We ran PBE on a sheet of Re2VS4Se2 (remark: doubtful) and found that its WF is 4.01 eV. We ran LDA on RbNa5S6 (Amm2) (-1.5% biaxial strain in the (010) plane) and found that its longest S bond length in the first coordination shell is 2.149 Å and its strain perpendicular to the (010) plane is 1.261 %. We ran PET-OMat-S (machine-learned potential) on L10 AuCu (No. 123) and found that its heat of formation is -0.07 eV per atom. As measured, it has a formation enthalpy of -18 kJ/mol (at 320 K, by liquid tin solution calorimetry). When TiZr2TaSi4 (No. 47) is calculated with PBEsol, the D(E) averaged from about 0.2 eV below to about 0.2 eV above E_F is 0.500 states/eV per atom. We ran GW (G0W0 from PBE) on RbLiS (No. 194) and found that its calculated E_g is 4.16 eV. When TaWCo4 (P-6m2) is calculated with r2SCAN (remark: doubtful: a missing or small moment may come from starting with too little spin, or none), the heat of formation is 0.06 eV per atom. We ran optB88-vdW on HfZr2N3 (No. 164) and found that its heat of formation is -2.02 eV per atom. When CaPd2As2 (No. 139) is calculated with PBE, the atomic volume is 19.5 Å3/atom. When K6ZnSe4 (P63mc) (at 1 GPa) is calculated with PET-MAD-S 1.6 (machine-learned potential), the atomic volume is 30.8 Å3/atom. When Cd3Zn3TeS2Se3 (No. 157) is calculated with LDA, the calculated E_g is 1.01 eV. We ran r²SCAN+D3(BJ) on a free-standing 2D crystal of In6Se5S (+2% uniaxial strain along a shortest lattice vector) and found that its calculated E_g^dir is 2.000 eV. When W2S3Se (Cm) (-1.5% uniaxial strain along [010]) is calculated with GFN1-xTB (tight binding), the E(ε) − E(0) is 2.432 meV atom⁻¹ and the σ (uniaxial, tension positive) is -3.088 GPa.